DFT results

formula  space group  method  result  experiment
RbLiS  P4/nmm  PBEsol, at 300 K with vibrations  V(300 K) from PBEsol including phonons 23.53 Å^3/atom  volume 23.67 Å³/atom (diffraction)
CsAsS2O8  P1  HSE06  computed minimum direct band gap 6.41 eV  -
ordered SbSI0.5Cl0.5  Pmc2_1  HSE06+D3  atomic volume 25.9 Å^3/atom  -
Ra2H3Br  P-3m1  r2SCAN  formation energy per atom -1.07 eV atom⁻¹  -